DFT results

At the HSE06 hybrid DFT level, tetragonal AsSU (space group P4/nmm, no. 129) shows a net magnetization of 0.92 μB/atom. Experimentally, it has a saturation moment per atom of 0.39 μB (4.2 K, spontaneous moment from easy-axis magnetisation).
At the GW (G0W0 from PBE) level, Zn2SSe (space group P-4m2) shows a calculated band gap of 2.65 eV.
According to AK13, KBiSTe (space group Cm) (remark: doubtful) has a mh* (harmonic average over directions) of 3.055 m₀.
According to HSE06 hybrid DFT, monoclinic Ge2Li2Se3 (space group C2/m, no. 12) has a calculated Eg (direct) of 1.517 eV.
At the EV93 level, Y2O2Te (space group I4/mmm) (-1% biaxial strain in the (110) plane) shows an average ε∞ of 6.995 and a directionally averaged long-wavelength refractive index of 2.645.
According to r2SCAN meta-GGA, tetragonal Cu2MnSe4Si (space group I-42m, no. 121) has a net magnetization of 0.62 μB/atom.
According to LDA (VWN), Pt2SSe (space group P-4m2) (remark: doubtful: the gap is so narrow that the bands may be crossed or inverted) has a calculated Eg (direct) of 0.126 eV.
According to r2SCAN meta-GGA, MgZrIrCo (space group P-43m) has an atomic volume of 16.0 Å³ per atom.
At the r2SCAN meta-GGA level, tetragonal C4TiZr4 (space group I4/m, no. 87) shows a ΔEf of -0.95 eV atom⁻¹.
According to DFT (PBEsol), orthorhombic Cs3I2ORb (space group Immm, no. 71) has an atomic volume of 43.4 Å³ per atom.
According to HISS, phi-AgIn2 (space group I4/mcm) has an atomic volume of 22.4 Å³ per atom. Experiment gives AgIn2 (I4/mcm) a volume of 22.17 Å³/atom (diffraction).
According to DFT (PBEsol), rhombohedral Bi2K2LiRb3 (space group R-3m, no. 166) has an atomic volume of 40.7 Å³ per atom.
According to DFT (PBEsol), orthorhombic As3Ga7N3Sb (space group Imm2, no. 44) (+1% uniaxial deformation along [100]) has a strain energy of 0.420 meV per atom and a stress along the uniaxial loading direction (positive for tension) of 0.691 GPa.
According to rev-vdW-DF2, monoclinic Te8TiWZr2 (space group C2/m, no. 12) (-1.5% biaxial strain parallel to (100)) has a density of states within about 0.4 eV of the Fermi energy of 0.569 states/eV per atom, a strain energy of 3.902 meV per atom and a direction-averaged in-plane stress σip (positive for tension) of -1.466 GPa.
According to GLLB-SC, triclinic Cl10Ge4H6Si4 (space group P-1, no. 2) (remark: doubtful) has a mh* (harmonic average over directions) of 3.066 m₀.
According to PET-OMat-S (machine-learned potential), orthorhombic Al4Co2Ir3 (space group Pmmm, no. 47) has an atomic volume of 16.6 Å³ per atom.
According to r²SCAN+D3(BJ), monoclinic AlCl6La (space group C2, no. 5) (fixed YAlCl6 cell) has a calculated Eg (direct) of 5.040 eV.
According to HSE06 hybrid DFT, monoclinic N8Si5Sn (space group Pm, no. 6) has a threshold energy for strong absorption (10 per micrometer) of 5.900 eV, a reflectance R at λ = 589 nm of 10.96 %, a 589 nm refractive index of 1.990, an optical constant k at λ = 589 nm of 0.000, a 193 nm refractive index of 2.426 and an optical constant k at λ = 193 nm of 0.245.
According to HSE06 hybrid DFT, orthorhombic La4LiPd3 (space group Pmm2, no. 25) has a calculated band gap of 0.00 eV.
At the MACE-MPA-0 (machine-learned potential) level, orthorhombic Cr2GeMo (space group Ama2, no. 40) (-3% biaxial strain parallel to (010)) shows an atomic volume of 12.9 Å³ per atom.
According to WC, BeMnS2 (space group I-42d) (at 1.5 GPa) has a mh* (harmonic average over directions) of 1.297 m₀ and a maximum site-projected spin moment of 3.787 Bohr magnetons.
At the DFT-LDA level, tetragonal AlCo2Hf2InIr2 (space group P-4m2, no. 115) shows a net magnetization of 0.18 μB/atom.
At the DFT (PBEsol) level, orthorhombic O4PdPtRb2 (space group Amm2, no. 38) shows a ΔEf of -0.96 eV atom⁻¹.
At the HSE06 hybrid DFT level, orthorhombic InScZr4 (space group Cmmm, no. 65) shows an atomic volume of 23.2 Å³ per atom.